- Ge2 Mn1 O6 (P4₂/mnm, tetragonal): r2SCAN+U mean atomic volume 9 Å³ per atom
- Ni1 Pd2 Te2 (Ibam, orthorhombic): DFT-r2SCAN mean atomic volume 19 Å³ per atom
- iron(II) orthosilicate (Fe₂SiO₄) (R3̄, rhombohedral): r2SCAN+U mean atomic volume 10 Å³ per atom; vs lab value: Fe2SiO4 (Pnma): volume = 10.98 Å³/atom (diffraction)
- Pt2 Sn1 Y2 (C2/c, monoclinic): DFT-r2SCAN mean atomic volume 22 Å³ per atom
- Ba1 Br1 F5 Pb2 (P4/nmm, tetragonal): DFT-r2SCAN mean atomic volume 19 Å³ per atom
- Bi1 Cu1 O2 (P2₁/m, monoclinic): r2SCAN+rVV10 mean atomic volume 16 Å³ per atom
- Co3 O14 P4 Sr1 (P2₁/c, monoclinic): r2SCAN+U mean atomic volume 12 Å³ per atom; vs lab value: volume = 11.52 Å³/atom (293 K, diffraction)
- F6 Pd1 V1 (P1̄, triclinic): r2SCAN+U mean atomic volume 13 Å³ per atom
- O8 Sn1 V2 W1 (Cmmm, orthorhombic): r2SCAN+U mean atomic volume 11 Å³ per atom
- RbNdTe2 (R-3m): r2SCAN+rVV10 mean atomic volume 39 Å³ per atom; vs lab value: volume = 38.70 Å³/atom (diffraction)
- O2 Ti3 (R3̄c, rhombohedral): DFT-r2SCAN mean atomic volume 11 Å³ per atom
- La2 N7 P3 (C2/c, monoclinic): DFT-r2SCAN mean atomic volume 12 Å³ per atom
- Ni1 P1 Rh1 (P6̄2m, hexagonal): DFT-r2SCAN mean atomic volume 12 Å³ per atom
- NaBa4Bi3O12 (Im-3m): DFT-r2SCAN mean atomic volume 16 Å³ per atom
- Ba3Si2P4 (C2/c): r2SCAN+rVV10 mean atomic volume 28 Å³ per atom
- SrDy2O4 (Pnma): DFT-r2SCAN mean atomic volume 15 Å³ per atom